Calculated properties

With optB88-vdW, we obtain for V3LiO8 in P2_1/m, monoclinic (remark: without LO-TO splitting) a top zone-centre optical mode of 1025 cm⁻¹.
Calculations on double perovskite FeNaCs2Cl6 with rVV10 (remark: without LO-TO splitting) yield a top zone-centre optical mode of 282 cm⁻¹. Experiment gives it a highest zone-centre phonon of 299.7 cm⁻¹ (single crystal, 110 K, polarised Raman scattering).
Calculations on B1 SrSe with PET-OMAD, harmonic, on a structure that the potential relaxed and DFT didn't (remark: without LO-TO splitting) yield a top zone-centre optical mode of 135 cm⁻¹. Experiment gives it a zone-centre TO phonon of 141 cm⁻¹.
Calculations on wittichenite (Cu3BiS3) with PBEsol, harmonic, on the crystal relaxed again in that (remark: relaxed again to a volume 9% smaller than its ground state's; without LO-TO splitting) yield a top zone-centre optical mode of 357 cm⁻¹. Measurements on Cu3BiS3 (P212121) find a highest zone-centre phonon of 331 cm⁻¹ (film, Raman).